Computed values

DFT-PBE predicts that Co2 Fe3 (space group C2/m) has a theoretical band gap of 0.00 eV.

DFT-PBE gives cubic perovskite strontium molybdate(IV) a mean atomic volume of 12.8 Å³/atom.

DFT-PBE predicts that RbBSe3 (space group P21/c) (+1.6% biaxial strain in the (100) plane) has a theoretical smallest direct gap of 1.684 eV.

WC gives Ba1 Ca1 O6 Sn2 (space group P4/mmm) an electron band mass of 0.14 m_e.

DFT-PBEsol predicts that Zr$_2$InC MAX phase (space group P6$_3$/mmc) (+3% isotropic strain within the (0001) plane) has an electronic DOS in a window of about ±0.2 eV centered on the Fermi energy of 0.298 states/eV per atom, a total energy per atom referenced to zero strain of 26.93 meV atom⁻¹ and a mean in-plane stress (negative in compression) of 8.102 GPa.

When unstrained SrRuO3 (orthorhombic perovskite, Pnma) is measured, the saturation moment per atom is 0.28 μB. DFT-PBEsol predicts that orthorhombic SRO (sheared by +1.5% between the [010] and [001] axes) has a net spin moment of 0.38 Bohr magnetons per atom.

DFT-PBEsol gives Cs1 I3 Tl1 (space group Pm-3m) an elastic Debye temperature θ$_D$ of 108.8 K.

As measured, unstrained SrTiO3 (Pm-3m) has a volume of 11.91 Å³/atom (diffraction). DFT-PBEsol predicts that SrTiO$_3$ (STO) (space group Imma) ([100] axis strained uniaxially by -0.5%) has a mean atomic volume of 11.8 Å³/atom.

PBE+D4 predicts that Al2 As1 N1 (space group P3m1) (remark: doubtful: the k-mesh, or the interpolation on it, may be too coarse) has an electronic DOS in a window of about ±0.2 eV centered on the Fermi energy of 0.248 states/eV per atom.

PBE+U predicts that Ta3SbO10 (space group P4mm) has a theoretical smallest direct gap of 1.594 eV.

SevenNet-l3i5+D3(BJ) (machine-learned potential) gives Al1 K1 O6 Zr2 (space group Amm2) a wavenumber of the lowest-lying optical phonon at the Brillouin zone centre (negative if imaginary) of 41.99 1/cm.

PBE+U gives ErFeGe2O7 (space group C2/m) a heat of formation of -2.49 eV atom⁻¹.